[DFT (r2SCAN)] intermetallic Hf4PtZn [No. 123]: ΔEf = -0.50 eV per atom
[r2SCAN+SOC] intermetallic Pt3Li2 [No. 164]: ΔEf = -0.49 eV per atom
[r2SCAN+D3(BJ)] HfV3S3Se5 [Pm]: ΔEf = -1.09 eV per atom
[DFT (PBEsol)] MgPbSe2 [P-3m1]: ΔEf = -0.84 eV per atom
[hybrid DFT (HSE06)] Hg4SSe3 [No. 47]: ΔEf = -0.07 eV per atom
[DFT (PBEsol)] BaMgSb (barium magnesium antimonide) [No. 139]: ΔEf = -0.77 eV per atom
[r2SCAN+D4] LaBiO4 (lanthanum bismuth oxide) [No. 15]: ΔEf = -2.21 eV per atom
[DFT (PBEsol)] chalcopyrite AgInTe2: ΔEf = -0.22 eV per atom [measured: formation enthalpy = -115 kJ/mol (at 298 K, by electromotive force measurements)]
[DFT (r2SCAN)] Ag2SiS3 [No. 15]: ΔEf = -0.38 eV per atom
[SCAN] HfN (hafnium nitride) [No. 194]: ΔEf = -1.95 eV per atom [measured: HfN (NaCl type, Fm-3m): formation enthalpy = -369.4 kJ/mol]
[LAK] RbCsI2S6 [No. 6] (remark: doubtful: it includes the strain energy of another functional's geometry): ΔEf = -0.20 eV per atom
[SCAN+rVV10] In3GaPSb3 [Amm2]: ΔEf = -0.10 eV per atom
[SevenNet-0 (machine-learned potential)] intermetallic Au2Cu [No. 140]: ΔEf = 0.01 eV per atom
[DFT-LDA] Al5As4Sb [No. 160]: ΔEf = -0.42 eV per atom
[DFT-LDA] CsRbCdZrO4 [No. 82]: ΔEf = -2.23 eV per atom
[DFT (r2SCAN)] intermetallic PtLiZn [No. 107]: ΔEf = -0.52 eV per atom
[hybrid DFT (HSE06)] Heusler TiRu2Al: ΔEf = -0.97 eV per atom
[PET-OMat-S (machine-learned potential)] SrAg2GeS4 [No. 23]: ΔEf = -0.75 eV per atom
[SOGGA11] Ti4InGeN2 [No. 187]: ΔEf = -1.18 eV per atom
[r2SCAN+rVV10] intermetallic Zr6Ti4AgPd [No. 139]: ΔEf = -0.09 eV per atom
[DFT (PBEsol)] intermetallic YAuInAl4 [No. 123]: ΔEf = -0.34 eV per atom
[rSCAN] CdZnAl4O8 [F-43m] (remark: doubtful: it includes the strain energy of another functional's geometry): ΔEf = -2.85 eV per atom
[DFT (PBEsol)] intermetallic ZrAgSn [No. 186]: ΔEf = -0.36 eV per atom
[rMS-RPBEl] MgLu3O (magnesium lutetium oxide) [No. 47]: ΔEf = -0.99 eV per atom